Simulation summary

crystal  symmetry  case  method  remark  result  experiment
Si2Se  Imma  -  HSE06 hybrid DFT  -  computed band gap 0.28 eV  -
Al2Fe3Ge  P63/mmc  (10-12)-oriented surface  r2SCAN meta-GGA  -  work function 4.15 eV  -
Gd2Cu(SO4)2(TeO3)2  P-1  -  r2SCAN+U, at 300 K with vibrations  -  atomic volume at 300 K with phonon contributions (r2SCAN+U) 13.86 Å3/atom  volume 13.49 Å³/atom (100 K, diffraction)
AuBe5-type Ni5Zr  -  -  r2SCAN meta-GGA  -  E_f -0.30 eV atom⁻¹  formation enthalpy -209.9 kJ/mol (powder, calorimetry)
Ti6Ge5  Ibam  -  r2SCAN meta-GGA  -  density ρ 6.19 g cm⁻³; decomposition energy (negative if stable) 15 meV atom⁻¹; cohesive energy E_c 5.03 eV atom⁻¹; DOS at the Fermi level 0.85 per eV per atom  -
Au5Pd2  C2/c  (100)-oriented surface  r2SCAN meta-GGA  -  work function 5.10 eV  -
RuYLiH6  F-43m  -  AFQMC on cohesion (against r2SCAN)  -  change in cohesive energy on going from DFT to auxiliary-field QMC 0.09 eV atom⁻¹  -
Zn2SiTe4  I-4  light: 520, lifetime: 1, gap: HSE06, bands: semilocal  AMSET (on r2SCAN's bands)  -  electron drift mobility in the PV cell 118.4 cm² V⁻¹ s⁻¹; hole mobility (μ_h) of the cell's absorber 126.2 cm² V⁻¹ s⁻¹  -
BaN3Cl  P21/m  -  HSE06 hybrid DFT  -  computed band gap 5.36 eV  -
Mo2MgO4  I-4m2  -  r2SCAN meta-GGA  -  volume 10.7 Å3/atom  -
Na3ScB2O6  P21/c  -  r2SCAN meta-GGA  -  E_f -2.68 eV atom⁻¹  -
Ni3Ca2Li3N3  Pmmm  -  r2SCAN meta-GGA  -  density ρ 3.51 g cm⁻³; decomposition energy (negative if stable) 67 meV atom⁻¹; cohesive energy E_c 3.90 eV atom⁻¹; DOS at the Fermi level 0.17 per eV per atom  -
NiMn3Nb2  P63/mmc  -  PBEsol+DMFT at 600 K with a fixed double counting  -  minimum of the magnetic-ion character at the VBM and at the CBM (DMFT, 0 if gapless or if the gap is set by a wide band) 0.00 %  -
MoGd2O6  C2/c  -  r2SCAN meta-GGA  the magnetic order is undecided  highest magnetic moment on any atom 6.85 Bohr magnetons; net magnetization 0.00 T; FM stabilisation energy against the most favourable competing order -2 meV per magnetic atom  -
Mg5Te4Se  P3m1  (11-20)-oriented surface  r2SCAN+rVV10  -  surface formation energy 0.44 J/m2  -
NiCuGe2O6  P-1  -  r2SCAN meta-GGA  -  volume 10.8 Å3/atom  -